Cd5MgSe6 (P3m1, No. 156) / r2SCAN / lowest optical phonon at the zone centre (negative if imaginary): 22.10 cm⁻¹ / mean lattice thermal conductivity at 300 K: 5.808 W/(m K) / lattice thermal conductivity across the c axis at 300 K: 6.439 W/(m K) / mean lattice thermal conductivity at 300 K with a single isotope of each element: 5.949 W/(m K)
O10Pb4Zr3 (I4/mmm, No. 139) / HISS / theoretical band gap: 3.60 eV
CoSi2Zr2 (C2/m, No. 12), +1.6% uniaxial strain along [010], other dimensions held / r2SCAN (remark: without LO-TO splitting) / highest zone-center phonon frequency: 406 cm-1
ferruccite (BF4Na) (Cmcm, No. 63), at 4.5 GPa / r²SCAN-L / volume: 10.3 Å³/atom; vs experiment: BF4Na (Cmcm) at ambient pressure: volume = 12.11 Å³/atom (diffraction)
AsGaS4 (I-4, No. 82) / PBEsol / volume: 23.3 Å³/atom
I5In4K (I4/m, No. 87) / LDA / mean electron effective mass: 0.30 m_e
Cd3Se7Zn4 (R3m, No. 160), +1% biaxial strain in the (0001) plane / PBEsol / volume: 25.0 Å³/atom
W2Ti4C5Si (P3m1), on the lattice of W2Mo4C5Si / AM05 / density of states within about 0.4 eV of the Fermi level: 0.551 states/eV per atom